First-principles data

Compound; Space group; Theory; Phonon-limited resistivity at 300 K [μΩ cm]; expt.
Er3Tl4; R-3; r2SCAN; 105; -
Ba3BiO (barium bismuth oxide); Pm-3m; r2SCAN; 42; -
Y-In compound YIn7; Fm-3m; r2SCAN; 26; -
HfZrN2; R-3m; r2SCAN; 19; -
W2Mo5; R-3m; r2SCAN; 6; -
Hf2InC MAX phase; -; r2SCAN; 12; resistivity = 20 μΩ cm (polycrystal, 295 K)
A15 V3As; Pm-3n; PBEsol; 61; -
TaV2C (tantalum vanadium carbide); C2/m; r2SCAN; 33; -
LiHf3Te6; P-3m1; PBEsol; 78; -
BaMg2Si2 (barium magnesium silicide); I4/mmm; PBEsol; 44; -
L12 YPd3; Pm-3m; r2SCAN; 7; -
CuAsSe; Pmn21; PBEsol; 32; -
Y3As2Se; Immm; PBEsol; 16; -
hexagonal NbSi2; -; r2SCAN; 31; resistivity = 50.4 μΩ cm (bulk material, depends strongly on preparation)
ZrAl4C4 (zirconium aluminum carbide); P-3m1; PBEsol; 57; -
ScNi4Sn; F-43m; r2SCAN; 52; -
B1 ZrN; -; PBEsol; 11; resistivity = 21.1 μΩ cm (298 K)
Nb-Rh compound NbRh2; Cmmm; r2SCAN; 22; -
Sc6Ru5Ag; Immm; r2SCAN; 8; -
Sr3Mg7Ga4; Immm; r2SCAN; 39; -
Sr-Hg-In compound SrHg2In2; I4/mmm; PBEsol; 18; -
TiNb4Se2S2; C2/m; r2SCAN; 88; -
Ti4SiN2; Cmcm; r2SCAN; 48; -
ordered Hf0.5Ti0.5N; P4/mmm; r2SCAN; 23; -